First-principles data

Formula  Space group  Case  measured  Theory  Remark  E_f [eV atom⁻¹]
cubic sodium bismuthide  -  -  Na3Bi (P63/mmc): formation enthalpy -190.5 kJ/mol, or -0.4936 eV/atom  r2SCAN meta-GGA  -  -0.49
ZrSn3S8  P2/m, #10  -  -  LAK  doubtful: it includes the strain energy of another functional's geometry  -0.80
MoW2N3  R32  -  -  DFT-LDA  doubtful: it includes the strain energy of another functional's geometry  -0.84
Cs2LiInCl6  R-3m, #166  -  -  vdW-DF  -  -2.04
Mg2SnSiN4  I-4, #82  -  -  WC  doubtful: it includes the strain energy of another functional's geometry  -0.96
PtPdNi2Si3Ge  Pm  -  -  DFT (PBEsol)  -  -0.58
Sc3Ta3AlGaN2  Amm2, #38  -  -  DFT (PBEsol)  -  -0.89
germanium difluoride  P4_12_12, #92  -  GeF2 (P212121): formation enthalpy -157.35 kcal/mol (298 K)  DFT (PBEsol)  -  -2.08
Y4C4IBr3  -  free-standing 2D crystal  -  DFT (PBEsol)  doubtful: it includes the strain energy of another functional's geometry  -1.16
Mo3S4Se2  Cm, #8  -  -  PBE+D3(BJ)  -  -0.90
MoReSe4  C2/m, #12  -  -  r²SCAN+rVV10  -  -0.46
ordered Ga0.2Al0.8P  I-4m2, #119  -  -  r2SCAN meta-GGA  doubtful: it includes the strain energy of another functional's geometry  -0.70
IrAsI  P3m1  sheet, 1 layer  -  DFT (PBE)  doubtful: it includes the strain energy of another functional's geometry  0.02
Ti5Ni3Si8  Pm, #6  -  -  MACE-MPA-0 (machine-learned potential)  -  -0.57
Zn6Se3Te2S  P1, #1  -  -  PBE+D3(BJ)  doubtful: it includes the strain energy of another functional's geometry  -0.44
Hf2SnSiO8  P-1, #2  -  -  SevenNet-l3i5 (machine-learned potential)  -  -2.73
Sn2GeSe6  C2/m  -  -  PBEsol+D3(BJ)  doubtful: it includes the strain energy of another functional's geometry  -0.29
CoPtGeSi  P21  -  -  DFT-LDA  doubtful: it includes the strain energy of another functional's geometry  -0.36
SrBr2  Pnma  -  SrBr2 (P4/n): formation enthalpy -717.6 kJ/mol (298 K)  DFT (PBE)  -  -2.25
ilmenite-type lithium niobate  -  -  LiNbO3 (rhombohedral, R3c): formation enthalpy -1342 kJ/mol, or -2.782 eV/atom (powder, 298 K, oxide melt solution calorimetry with thermochemical cycle)  LAK  -  -2.74
ordered Ge0.5Si0.5O2  Pmn2_1, #31  -  -  r2SCAN meta-GGA  -  -2.36
GaAl2B5N8  Pm  -  -  DFT-LDA  doubtful: it includes the strain energy of another functional's geometry  -1.19
BaSiN2  Cmce  -  -  DFT (PBE)  doubtful: it includes the strain energy of another functional's geometry  -1.16
Mo3AlC2 MAX phase  -  -  -  DFT-LDA  doubtful: it includes the strain energy of another functional's geometry  -0.10